Simulation summary

With rev-vdW-DF2, we obtain for Mg2Al2S3Te2 (P-3m1) a volume per atom of 24.1 A^3/atom. When K2S (Fm-3m) is measured, the volume is 33.65 Å³/atom (diffraction). Calculations on K2S (P42/mnm) with DFT-PBEsol yield a volume per atom of 39.8 A^3/atom. Calculations on Pt2CuAl3 (P4/mmm, No. 123) with DFT (LDA) yield a volume per atom of 13.7 A^3/atom. With BLYP, we obtain for PtNi2Si4 (R-3m, No. 166) (under 9 GPa) a volume per atom of 13.9 A^3/atom. With DFT-PBEsol, we obtain for ZnMoSe4 (P2/c, No. 13) a volume per atom of 21.6 A^3/atom. With HISS, we obtain for BeZn2Te3 (Cc) a volume per atom of 26.2 A^3/atom. As measured, NaTaO3 (Pnma) has a volume of 12.54 Å³/atom (diffraction). With PET-OMat-S (machine-learned potential), we obtain for NaTaO3 (R3c) a volume per atom of 12.2 A^3/atom. Calculations on BaFe2PAs (I4mm, No. 107) (+1.5% strain applied along the [100] axis) with PET-OMat-S (machine-learned potential) yield a volume per atom of 19.3 A^3/atom.